DFT results

| formula | symmetry | system | functional | atomic volume [A^3/atom] | measured |
|---|---|---|---|---|---|
| K2O2Sr | P-3m1 | - | PBEsol | 23.9 | - |
| GeO4U | I4_1/amd | - | MACE-MPA-0 (machine-learned potential) | 13.8 | GeO4U (I41/a): volume = 12.09 Å³/atom (diffraction) |
| CuAgGa2Se4 | Aem2 | - | PBEsol | 23.1 | - |
| Al2NiRhRu2 | P4mm | 5 GPa | PBEsol | 12.5 | - |
| Sr2Cu2ZrSe5 | C2/m | - | PBEsol | 22.5 | - |
| AlAuBa | Pnma | - | r2SCAN | 29.4 | - |
| Cd4SSe3 | Pmm2 | - | PBEsol | 27.2 | - |
| N6Sr | P2_1/m | - | OFR2 | 14.0 | - |
| GeHg2S4 | I-42m | - | HSE06 | 25.7 | - |
| La4Ti3O12 | R-3 | at 6 GPa | r2SCAN | 11.9 | La4Ti3O12 (R-3) at ambient pressure: volume = 12.33 Å³/atom (diffraction) |
| Cd2Hg2MgTe5 | Imm2 | +1.5% isotropic strain within the (001) plane | r2SCAN | 35.4 | - |
| chalcopyrite AlCuTe2 | - | - | PET-OMat-S (machine-learned potential) | 28.0 | - |